DFT results

## rutile vanadium(IV) oxide
DFT (PBEsol) results
volume per atom: 9.6 Å³ per atom
experiment: volume 9.77 Å³/atom (diffraction)

## InGaScAlO6 in Cm, (001) plane strained biaxially by +1.5%
DFT (PBE) results
strain energy Es: 4.501 meV per atom
mean biaxial stress (tension positive): 4.142 GPa

## TiP-type zirconium monophosphide
DFT (PBEsol) results
theoretical Eg: 0.00 eV

## Ca2BiTaO6 in P4/mmm
SevenNet-0 (machine-learned potential) results
minimum optical phonon frequency ω_min at the Γ point (imaginary modes negative): -254.0 cm-1

## PbSnCl4, isolated sheet, uniaxially strained by +4% along a shortest lattice vector, transverse dimensions unchanged
DFT (r2SCAN) results
electron affinity (EA): 4.30 eV

## hexagonal diamond elemental tin
DFT (PBEsol) results
volume per atom: 34.9 Å³ per atom
experiment: Sn (I41/amd): volume 27.05 Å³/atom (diffraction)

## LiAgN2O4 in Cm
DFT (PBE) results
average distance from the Li site to its 6 nearest neighbors: 2.236 Å

## SiTi in Fm-3m, (001) plane strained biaxially by -1%
PET-MAD-S 1.6 (machine-learned potential) results
strain energy Es: 3.200 meV per atom
mean biaxial stress (tension positive): -3.324 GPa

## ZrGeSi4N8 in Pm, (001) plane strained biaxially by -3.6%
MACE-MPA-0 (machine-learned potential) results
volume per atom: 11.5 Å³ per atom

## Cr3ZnN in Pm-3m
PET-OMat-S (machine-learned potential) results
Debye characteristic temperature from elastic data: 505.6 K

## PbSi3Ge4 in Amm2
DFT (PBE) results
unit-cell parameter a: 4.085 Å
unit-cell edge length b: 8.221 Å
unit cell dimension c: 11.66 Å
density: 4.934 g cm⁻³
average nearest-neighbor distance: 2.467 Å

## HfTi3Si2Ge2 in Pm, (001) plane strained biaxially by -2.25%
DFT (r2SCAN) results
volume per atom: 15.5 Å³ per atom

## Sb2S3 in R-3m
hybrid DFT (HSE06) results
theoretical Eg: 0.57 eV
experiment: Sb2S3 (stibnite, Pnma): band gap 1.72 eV

## ilmenite-type lithium metaarsenate
MACE-MPA-0 (machine-learned potential) results
volume per atom: 10.1 Å³ per atom
experiment: volume 9.48 Å³/atom (diffraction)

## GaInN2 in P3m1
DFT (r2SCAN) results
remark: without LO-TO splitting
highest phonon wavenumber at q = 0 (without LO–TO splitting): 661 cm-1

## WMoRu5Ir in Amm2, +3.6% shear strain between [100] and [001]
DFT (PBEsol) results
density of states N(E) averaged over approximately EF ± 0.2 eV: 0.853 states/eV per atom
strain energy Es: 11.17 meV per atom
shear stress component: 7.068 GPa

## SbAl5P3As3 in Cm
DFT (PBE) results
hole conductivity effective mass (directional harmonic mean): 0.402 m0

## Mo2S3Se, isolated sheet
GFN1-xTB (tight binding) results
hole conductivity effective mass (directional harmonic mean): 1.312 m0

## BaMn2As2 in I4/mmm
DFT (PBE) results
remark: not the ground state
magnetic moment per atom: 0.79 μB per atom

## Ga4TeSe2S in P3m1
PET-OMat-S+D3(BJ) (machine-learned potential) results
volume per atom: 25.1 Å³ per atom

## A15 Ti3Hg in Pm-3n
PET-OMat-S (machine-learned potential) results
formation energy from the elements: -0.10 eV/atom

## MoZn3 in Pm-3m
DFT (PBE) results
remark: without LO-TO splitting
highest phonon wavenumber at q = 0 (without LO–TO splitting): 239 cm-1

## Ru5Pt3Ni2 in P2/m
MACE-MPA-0 (machine-learned potential) results
minimum optical phonon frequency ω_min at the Γ point (imaginary modes negative): 75.83 cm-1

## ZrTa4C5 in C2/m, -1.2% biaxial strain in the (001) plane
DFT (PBE) results
volume per atom: 11.3 Å³ per atom